DFT results

rhombohedral La4Ti3O12 in R-3, #148, (0001) in-plane biaxial strain of +1.5% / PBEsol (remark: without LO-TO splitting) / highest zone-center phonon: 723 cm-1
trigonal In2GaPSb2 in P3m1, #156 / r2SCAN+SOC / formation energy: -0.24 eV/atom
Li2O in Fm-3m, -1% uniaxial strain along [001] / WC / volume: 8.3 Å³/atom [experiment: unstrained Li2O (Fm-3m): volume = 8.18 Å³/atom (diffraction)]
tetragonal TiAgZnSn in P4mm, #99 / GAM / volume: 18.6 Å³/atom
tetragonal LiAgSc2S4 in I-4, #82 / PET-MAD-S 1.6 (machine-learned potential) / elastic constant C44: 14.42 GPa / Poisson's ratio (Hill average): 0.396 / longitudinal speed of sound in a polycrystal: 4.464 km/s / transverse speed of sound in a polycrystal: 1.849 km/s / elastic Debye temperature: 217.3 K
cubic magnesium telluride in F-43m, #216 / r2SCAN (remark: doubtful: two programs disagree under PBEsol) / mean linear thermal expansion coefficient at 300 K: 5.654 10⁻⁶/K
cubic Ti7InN2 in Fm-3m, #225 / SevenNet-0 (machine-learned potential) / lowest optical phonon at the zone centre (negative if imaginary): 93.55 cm⁻¹
orthorhombic Be2PN3 in Cmc21, #36, uniaxially strained by +0.75% along [001] / PBEsol / energy relative to the unstrained cell: 0.734 meV/atom / uniaxial stress, positive in tension: 4.012 GPa
orthorhombic Cd2Zn2S3Se in Amm2, #38 / LAK (remark: doubtful: it includes the strain energy of another functional's geometry) / formation energy: -0.96 eV/atom
ScGeTe3 in P-31m / GW (G₀W₀@r2SCAN) / calculated band gap: 1.31 eV
rhombohedral Cd3Hg2SeTe4 in R3m, #160 / HSE06 / calculated smallest direct gap: 0.620 eV / hole mass (harmonic mean over directions): 0.128 m_e
orthorhombic SrVNO2 in Ima2, #46, keeping the SrNbNO2 lattice / DD-RSH-CAM+SOC / calculated smallest direct gap: 3.578 eV
trigonal Pd3In2 in P-3m1, #164 / MACE-MPA-0 (machine-learned potential) (remark: without LO-TO splitting) / highest zone-center phonon: 165 cm-1
rhombohedral Ca2Ni3Au in R-3m, #166 / r2SCAN+rVV10 / formation energy: -0.27 eV/atom
cubic IrRhZnAl in F-43m, #216 / PBEsol / bulk modulus: 226 GPa
cubic ScCdNi4 in F-43m, #216, uniaxially strained by +1% along [001] / r2SCAN / lowest optical phonon at the zone centre (negative if imaginary): 133.2 cm⁻¹
tetragonal SrHg2In2 in I4/mmm, #139, keeping the SrHg2Al2 lattice / HSE06 / density of states within about 0.2 eV of the Fermi level: 0.259 states/eV per atom
TiNbMoSi5 in P4/mmm, on the lattice of TiNbMoAl5 / PBEsol / density of states within about 0.2 eV of the Fermi level: 0.996 states/eV per atom
rhombohedral MgZn4S4Te in R3m, #160 / MACE-MPA-0 (machine-learned potential) / formation energy: -0.83 eV/atom
tetragonal CaTiPt2Ge in I-4m2, #119 / r2SCAN / resistivity from phonons at 300 K (in the basal plane): 46.53 μΩ cm / resistivity from phonons at 300 K (along c): 51.03 μΩ cm / electron-phonon coupling constant λ: 0.470 / electrons' mean free path at 300 K: 3.488 nm
tetragonal AgAlGeO4 in I-4, #82 / PBEsol (remark: doubtful) / hole mass (harmonic mean over directions): 3.361 m_e
orthorhombic V2NbSb in Ama2, #40, keeping the Ti2NbSb lattice / LDA / calculated band gap: 0.00 eV
CsCl-type ScRu / PBEsol+DMFT / largest lasting moment of a d shell in the paramagnet: 0.100 μB / largest instantaneous moment of a d shell: 1.424 μB / mass enhancement of the quasiparticles: 1.112
tetragonal GePdNi2Si2 in P4mm, #99 / SCAN / formation energy: -0.29 eV/atom
hexagonal Ta2Nb2MoP5 in P-6m2, #187 / PBEsol (remark: without LO-TO splitting) / highest zone-center phonon: 426 cm-1
cubic mercury(II) telluride in F-43m, #216, (001) in-plane biaxial strain of +2.4% / Stillinger-Weber (force field) / energy relative to the unstrained cell: 5.597 meV/atom / mean in-plane stress, positive in tension: 1.091 GPa
rhombohedral Ti3S in R-3c, #167 / HSE06 / volume: 16.7 Å³/atom
trigonal Nb4W2Mo3 in P-3m1, #164 / MACE-MPA-0 (machine-learned potential) / elastic constant C44: 122.0 GPa / Poisson's ratio (Hill average): 0.355 / longitudinal speed of sound in a polycrystal: 5.875 km/s / transverse speed of sound in a polycrystal: 2.785 km/s / elastic Debye temperature: 364.1 K
tetragonal MgLi2SiTe4 in I-42m, #121, uniaxially strained by +2% along [100] / r2SCAN0 / calculated band gap: 3.08 eV
trigonal TaSi4C5 in P3m1, #156 / GFN1-xTB (tight binding) / volume: 11.8 Å³/atom
tetragonal ordered AlP0.25As0.75 in I-42m, #121 / r2SCAN / calculated smallest direct gap: 1.811 eV
hexagonal CoAl2Si in P63/mmc, #194 / r2SCAN / calculated band gap: 0.00 eV